Computed values

According to MGGAC, W2CoAl3 [R-3m] (-1.5% biaxial strain in the (0001) plane) has a density of states within about 0.2 eV of the Fermi level of 0.272 states/eV per atom.
According to DFT-r2SCAN, orthorhombic ordered Ge0.25Sn0.75 [Pmmn, #59] has a density of states within about 0.2 eV of the Fermi level of 0.039 states/eV per atom.
At the PET-OMat-S (machine-learned potential) level, orthorhombic ordered AlP0.625Sb0.375 [Amm2, #38] shows a volume of 24.0 Å³/atom.
According to DFT-r2SCAN, tetragonal CaPbTe2 [P4/mmm, #123] has a hole mass (harmonic mean over directions) of 0.142 m_e, a shear modulus (Hill average) of 24.72 GPa, a Young's modulus (Hill average) of 61.77 GPa, an elastic constant C11 of 74.99 GPa and an elastic constant C12 of 39.46 GPa.
According to DFT-r2SCAN, orthorhombic La4ZnAg5 [Amm2, #38] has an elastic Debye temperature of 164.7 K.
According to DFT-HSE06, orthorhombic Al4GeO4 [Cmc21, #36] has a formation energy of -2.23 eV/atom.
At the DFT-PBEsol level, B1 TlCl (remark: without LO-TO splitting) shows a highest zone-center phonon of 77 cm-1. When TlCl (Pm-3m) is measured, the zone-centre TO phonon is 63.7 cm⁻¹ (table mostly at 300 K).
According to DFT-PBEsol, Mg2Cu2BiSb [P-4m2] (remark: without LO-TO splitting) has a highest zone-center phonon of 230 cm-1.
At the DFT (LDA) level, monoclinic Cl [C2/m, #12] (remark: doubtful: it includes the strain energy of another functional's geometry) shows an energy relative to the I-43m structure of -101.4 meV/atom.
According to PET-MAD-S 1.6 (machine-learned potential), YScSn6 [P4/mmm] has a formation energy of -0.31 eV/atom.
According to MACE-MPA-0 (machine-learned potential), trigonal Ag2C2N2TeSe [P3m1, #156] has a volume of 27.7 Å³/atom.
According to DFT-HSE06, Ca2MnSbO6 [C2/m] (+2.4% shear strain between [001] and [010]) (remark: not the ground state) has a calculated band gap of 2.57 eV.
According to r2SCAN+D3(BJ), rhombohedral VSb2S6 [R3, #146] has a volume of 22.5 Å³/atom.
According to DFT-HSE06, monoclinic CoPd3Au2Sn8 [Pm, #6] has a density of states within about 0.4 eV of the Fermi level of 0.307 states/eV per atom.
At the PET-OMAD-S+D3(BJ) (machine-learned potential) level, triclinic C12H24As2Te2 [P-1, #2] shows a bulk modulus of 11 GPa.
At the HISS level, CoNi3Sn2 [P-3m1] (-1.2% biaxial strain in the (0001) plane) shows a density of states within about 0.2 eV of the Fermi level of 0.425 states/eV per atom.
According to DFT (LDA), ZrGeO4 [R-3m] has a volume of 9.8 Å³/atom. As measured, ZrGeO4 (I41/a) has a volume of 10.41 Å³/atom (diffraction).
At the DFT-r2SCAN level, orthorhombic NbCoGe [Pnma, #62] shows a volume of 13.9 Å³/atom.
According to DFT-r2SCAN, tetragonal ordered Mg0.6Hg0.4Se [I-4m2, #119] has a hole mass (harmonic mean over directions) of 0.400 m_e, a shear modulus (Hill average) of 15.99 GPa, a Young's modulus (Hill average) of 43.36 GPa, an elastic constant C11 of 77.22 GPa and an elastic constant C12 of 30.38 GPa.
At the DFT-HSE06 level, Na4SeO5 [I4] (on the lattice of Na4TeO5) shows a calculated band gap of 3.32 eV.
At the PBEsol+U level, tetragonal Rb3MnO4 [I-42m, #121] shows a calculated band gap of 2.04 eV.
According to DFT-HSE06, Au4Ag4Si [I4/mmm] (remark: doubtful: it relaxed to a cell whose proportions differ from the given one's by over 8%) has a density of states within about 0.2 eV of the Fermi level of 0.213 states/eV per atom.
At the DFT (LDA) level, Zn2CrSe4 [P-42m] shows a density of states within about 0.2 eV of the Fermi level of 0.390 states/eV per atom, a spin polarisation near the Fermi level of 100 % and a largest spin moment on one atom of 1.938 μB.
At the PET-OMat-S (machine-learned potential) level, tetragonal VCu [P4/mmm, #123] (cell parameters taken from VRh) shows a shear modulus (Hill average) of 37.17 GPa, a Young's modulus (Hill average) of 100.6 GPa, an elastic constant C11 of 128.2 GPa, an elastic constant C12 of 92.87 GPa, an elastic constant C13 of 118.0 GPa and an elastic constant C33 of 160.4 GPa.